DFT results

When Pb substituting for Ga (site 1 of 2) in Ga2AlAs3 [P3m1] (1 in 8) is calculated with revTPSS (remark: doubtful: it includes the strain energy of another functional's geometry), the substitution energy is 1.89 eV.
When the (10-10) surface of Mo2Ni3P [P63/mmc] (8.1 Å film) is calculated with PBEsol, the average nearest-neighbor distance ⟨d_NN⟩ is 2.372 Å, the geometric slab thickness excluding atomic radii is 6.833 Å and the closest atom–atom distance is 2.210 Å.
When a neutral Zr vacancy in Li2ZrTeO6 [R3] (40-atom cell) is calculated with WC, the calculated largest energy gap near the Fermi level is 2.262 eV and the calculated E_LUMO − E_HOMO is 0.000 eV. When undoped Li2ZrTeO6 (R3) is measured, the band gap is 4.08 eV.
When the Pb4TeSSe2(110) surface [P4mm, #99] (slab thickness = 9.2 Å) is calculated with HSE06, the calculated VBM–CBM gap is 0.99 eV.
When the Pb2SnSeTe2(10-10) surface [P-3m1, #164] (slab thickness = 11.8 Å) is calculated with HSE06, the E_vac − E_CBM is 3.94 eV.
When F substituting for O in PbSiO3 [Pm-3m] (1 in 24) is calculated with PBE, the calculated largest energy gap near the Fermi level is 1.086 eV and the calculated E_LUMO − E_HOMO is 0.000 eV.
We ran r2SCAN on the NiFe(10-11) surface [R-3m, #166] (slab thickness = 8.5 Å) and found that its net magnetic moment μ is 1.78 μ_B/atom.
When a sheet of MoSTe [P-3m1] (2 layers) is calculated with LDA, the E_vac − E_CBM is 5.19 eV.
When SrCaTiSnO6 [I-4, #82] is calculated with PBEsol, the V/N is 12.2 Å3/atom.
When a substitutional tin impurity at the germanium site (Sn_Ge) in Y2Ge2Te5 [P-3m1, #164] (1/8 substitution) is calculated with rVV10, the substitution energy is -0.36 eV.
When Ta2NbN3 [P-62m, #189] is calculated with PBEsol, the unit-cell edge length a is 5.184 Å, the cell length c is 2.895 Å, the mass density is 12.25 g cm⁻³, the average nearest-neighbor distance ⟨d_NN⟩ is 2.082 Å and the closest atom–atom distance is 2.046 Å.
When rutile SnO2 [P42/mnm] is calculated with PBEsol, the unit-cell edge length a is 4.773 Å, the cell length c is 3.217 Å, the mass density is 6.830 g cm⁻³, the average nearest-neighbor distance ⟨d_NN⟩ is 2.067 Å and the closest atom–atom distance is 2.067 Å. In experiments on it, a = 4.737, c = 3.186 Å (rutile, 298 K) and the density is 6.99 g/cm³ (cassiterite, gem-quality mineral).
When a neutral missing gallium atom (V_Ga) (4-fold site) in GaLuO3 [Cm, #8] (cell size N_atoms = 30) is calculated with HSE06+D3(BJ)-ATM, the calculated largest energy gap near the Fermi level is 2.324 eV, the calculated E_LUMO − E_HOMO is 0.331 eV, the M_tot per cell is 1 μB and the maximum site-projected spin moment is 0.596 μB.
We ran r2SCAN on rocksalt zirconium nitride and found that its electronic DOS in a window of about ±0.2 eV centered on the Fermi energy is 0.327 states/eV per atom and its average electron speed at the Fermi level is 10.38 10⁵ m/s.
When Pb substituting for Sn in VCo2Sn [Fm-3m] (1 in 8) is calculated with PBE (remark: doubtful: the average over energy may be far from the value at the Fermi level itself, and can even change the other way), the spin polarization P close to the Fermi level is 56.28 %.
We ran HSE06@PBE on the (001) surface of ZnS [P42/mnm] (3.8 Å film) and found that its calculated E_g (direct) is 4.456 eV. Experiment gives bulk ZnS (sphalerite, F-43m) a band gap of 3.6 eV (at Γ).